DFT results

lead cadmium tin selenide Pb2CdSnSe4 (R3m) by DFT (r2SCAN) => computed electronic band gap 0.55 eV
Ga3P2Sb (I-4m2), at 6 GPa by DFT (PBEsol) => computed electronic band gap 0.49 eV; vs measured: Ga3P2Sb (alloy, F-43m): band gap = 1.7 eV (film, spectroscopic ellipsometry)
CaAl2Si2-type BaCd2As2, at 2 GPa by hybrid DFT (HSE06) => computed electronic band gap 1.08 eV; vs measured: BaCd2As2 (P-3m1) at ambient pressure: band gap = 0.73 eV (powder, photoluminescence)
rubidium lanthanum indium iodide RbLaIn2I6 (R3) by DFT (r2SCAN) (remark: doubtful: two programs disagree under PBEsol) => computed electronic band gap 2.44 eV
Pt2Cu2AsPS4 (Cm), at 4 GPa by HISS+SOC => computed electronic band gap 1.10 eV
strontium calcium tin oxide SrCaSn2O6 (Imm2) by PBEsol+D3 => computed electronic band gap 2.15 eV
indium aluminum phosphide In2Al5P7 (I-4m2) by hybrid DFT (HSE06) => computed electronic band gap 2.13 eV
vanadium tungsten carbide V4WC4 (I4/m) by HSEsol+SOC => computed electronic band gap 0.00 eV
FeCoNi3 (Cm) by DFT (r2SCAN) => computed electronic band gap 0.00 eV
AuHS (Aem2) by GW (G0W0@PBEsol) (remark: doubtful: the step to a band edge, which was taken from another method's bands, may not hold here) => computed electronic band gap 2.56 eV
ScIn3 intermetallic (I4/mmm), in the unit cell of YIn3 by hybrid DFT (HSE06) => computed electronic band gap 0.00 eV
La2AlCd intermetallic (P4/mmm), in the unit cell of La2InCd by hybrid DFT (HSE06) => computed electronic band gap 0.00 eV
Sb2Ti4O11 (C2/m) by hybrid DFT (HSE06) => computed electronic band gap 3.15 eV
Cd5SSe3Te (R3m), +2.4% [11-20] uniaxial strain by DFT (LDA) => computed electronic band gap 0.00 eV
hcp scandium by DFT (r2SCAN) => computed electronic band gap 0.00 eV; vs measured: band gap = 0 eV (a metal, no gap)
rutile tin(IV) oxide, biaxially strained by +3% in the (100) plane by DFT (LDA) => computed electronic band gap 1.00 eV; vs measured: unstrained SnO2 (P42/mnm): band gap = 3.59 eV